{"compound": "NbVNi4", "space_group": "Pmmn", "method": "mTASK", "near-Fermi-level density of states (DOS, window half-width ≈ 0.4 eV) [states/eV per atom]": 0.757}
{"compound": "tetragonal Sc2AuAl", "space_group": "P4/mmm", "system": "lattice parameters set to Sc2AuIn values", "method": "HISS+SOC", "calculated band gap Eg [eV]": 0.0}
{"compound": "C4H12Br4FeAs", "space_group": "F-43m", "system": "at 2 GPa", "method": "mBEEF", "magnetization M [Bohr magnetons per atom]": 0.2}
{"compound": "InAl2B2BiSb4", "space_group": "Imm2", "system": "+1.5% shear strain between [001] and [100]", "method": "DFT (r2SCAN)", "near-Fermi-level density of states (DOS, window half-width ≈ 0.2 eV) [states/eV per atom]": 0.065, "strain energy [meV atom⁻¹]": 0.754, "shearing stress (τ) [GPa]": 0.637}
{"compound": "USbAs", "space_group": "P4/nmm", "method": "PET-OMat-S (machine-learned potential)", "remark": "without LO-TO splitting", "highest phonon wavenumber at q = 0 (without LO–TO splitting) [1/cm]": 171}
{"compound": "tetragonal Al3Co2Cu2", "space_group": "I4/mmm", "system": "at p = 3 GPa", "method": "DFT (r2SCAN)", "calculated band gap Eg [eV]": 0.0}
{"compound": "bcc Al", "system": "at p = 5 GPa", "method": "DFT (r2SCAN)", "near-Fermi-level density of states (DOS, window half-width ≈ 0.2 eV) [states/eV per atom]": 0.370, "average Fermi velocity [10⁵ m/s]": 16.53}
{"compound": "rhombohedral Na4CuCl5", "space_group": "R3m", "method": "vdW-DF-C09", "electron band mass [m0]": 0.50}
{"compound": "trigonal Li2HfF6", "space_group": "P-31m", "method": "PET-OMAD-S (machine-learned potential)", "mean atomic volume [Å3/atom]": 11, "measured": "volume = 11.06 Å³/atom (293 K, diffraction)"}
{"compound": "tetragonal IrNi6Ag", "space_group": "P4/mmm", "method": "r2SCAN+rVV10", "remark": "doubtful: it includes the strain energy of another functional's geometry", "formation energy from the elements [eV/atom]": 0.1}
{"compound": "trigonal MgCu5S5Se", "space_group": "P3m1", "method": "SevenNet-l3i5 (machine-learned potential)", "remark": "without LO-TO splitting", "highest phonon wavenumber at q = 0 (without LO–TO splitting) [1/cm]": 358}
{"compound": "tetragonal TiPt7", "space_group": "I4/mmm", "system": "biaxially strained by +0.5% in the (001) plane", "method": "DFT (r2SCAN)", "a-axis lattice constant [Å]": 3.953, "cell parameter along the c axis [Å]": 15.65, "ρ [g/cm³]": 19.19, "average nearest-neighbour interatomic distance [Å]": 2.744, "minimum first-shell coordination distance d_min of Ti [Å]": 2.729, "longest center-to-vertex distance in the Ti coordination polyhedron [Å]": 2.795}